First-principles data

C4O2Se4 (space group P21/c) (at 3 GPa) was studied in LDA, where its calculated lowest direct bandgap equals 2.140 eV. TlC4O2F2 (space group P-1) (-1.5% uniaxial strain along [010]) was studied in HSE06 (remark: doubtful: it relaxed to a cell whose proportions differ from the given one's by over 8%), where its calculated lowest direct bandgap equals 4.554 eV, its strain energy equals 0.216 meV/atom and its stress along the uniaxial loading direction (positive for tension) equals -0.179 GPa. Sn₂Ta₂O₇ (space group C2/m) (+1% biaxial strain in the (001) plane) was studied in revTPSS, where its calculated lowest direct bandgap equals 2.006 eV. Within LDA, Cd₅SnS₅Te (space group P3m1) (on the lattice of Pb5SnS5Te) is found to have a calculated lowest direct bandgap of 0.709 eV. Within mTASK, Cd4MgZnSe4Te2 (space group Pmm2) (at 3 GPa) is found to have a calculated lowest direct bandgap of 2.374 eV. LiZn2GaS4 (space group I-42m) (-2.4% biaxial strain in the (100) plane) was studied in HSE06, where its calculated lowest direct bandgap equals 3.763 eV, its strain energy equals 6.312 meV/atom and its half-trace of the in-plane stress tensor (compression negative) equals -2.112 GPa. Within HSE03, Pb₂TiO₄ (space group I4/mmm) (on the lattice of Ca2TiO4) is found to have a calculated lowest direct bandgap of 1.963 eV. MgBeZn4S6 (space group Cm) was studied in TASK, where its calculated lowest direct bandgap equals 4.356 eV. carbon diselenide (CSe₂) (space group R3̄c) (at 1 GPa) was studied in PBEsol+D3(BJ), where its calculated lowest direct bandgap equals 2.250 eV. Ca₃HfTiO₇ (space group I4mm) (at 8 GPa) was studied in TASK, where its calculated lowest direct bandgap equals 3.036 eV. Within HSE06, In₃Al₃Sb₂As₄ (space group P3m1) is found to have a calculated lowest direct bandgap of 0.831 eV and a median energy of optical transitions of 4.348 eV. Within HSE06, an atomically thin sheet of InSiTe₃ (+1.5% biaxial strain in its plane) is found to have a calculated lowest direct bandgap of 1.531 eV, a direction-averaged hole mass mh (harmonic mean) of 0.362 m0, a strain energy of 4.175 meV/atom and an average in-plane stress (tensile positive) of 1.032 N/m. Sc₄C₃ (space group I4̄3d) (-2.4% biaxial strain in the (110) plane, other dimensions held) was studied in HSE06, where its calculated lowest direct bandgap equals 0.842 eV, its strain energy equals 15.47 meV/atom and its half-trace of the in-plane stress tensor (compression negative) equals -8.093 GPa. Within LDA, C₇H₃F₂P (space group P2₁/m) is found to have a calculated lowest direct bandgap of 2.793 eV. Lu2S3 (space group R-3m) was studied in HSE06+D3, where its calculated lowest direct bandgap equals 3.585 eV and its direction-averaged hole mass mh (harmonic mean) equals 0.772 m0. antiferrodistortive STO (-0.75% biaxial strain in the (110) plane) was studied in HSE06, where its calculated lowest direct bandgap equals 3.354 eV, its strain energy equals 1.993 meV/atom and its half-trace of the in-plane stress tensor (compression negative) equals -3.108 GPa. In experiments on unstrained SrTiO3 (perovskite, I4/mcm), the band gap is 3.26 eV (single crystal, 3 K, optical absorption). Within r2SCAN0, Li2O (space group Pnma) (+0.75% uniaxial strain along [001]) is found to have a calculated lowest direct bandgap of 8.853 eV. double perovskite Ba₂CdWO₆ was studied in HSE06, where its calculated lowest direct bandgap equals 4.764 eV. Within HSE03, Pb₅SnS₅Te (space group P3m1) is found to have a calculated lowest direct bandgap of 0.757 eV. ordered Mg₀.₂₅Zn₀.₇₅S₀.₇₅Te₀.₂₅ (space group P3m1) (+6.75% shear strain between [0001] and [1-100]) was studied in HSE06, where its calculated lowest direct bandgap equals 1.328 eV. Within GW (G0W0 from r2SCAN), BiN₂F₅ (space group Immm) (+3% biaxial strain in the (100) plane) is found to have a calculated lowest direct bandgap of 6.752 eV. Within r2SCAN-L, C2H4S2 (space group Pna21) (+1.5% shear strain between [010] and [100]) (remark: doubtful: the cell may not be fully relaxed) is found to have a calculated lowest direct bandgap of 2.219 eV. C₆H₁₀Cl₄N₄Pt (space group P1̄) (at 1.5 GPa) was studied in DD-RSH-CAM, where its calculated lowest direct bandgap equals 6.257 eV. gamma-lead tetragermanate (+3.6% uniaxial strain along [100]) was studied in LAK, where its calculated lowest direct bandgap equals 4.339 eV.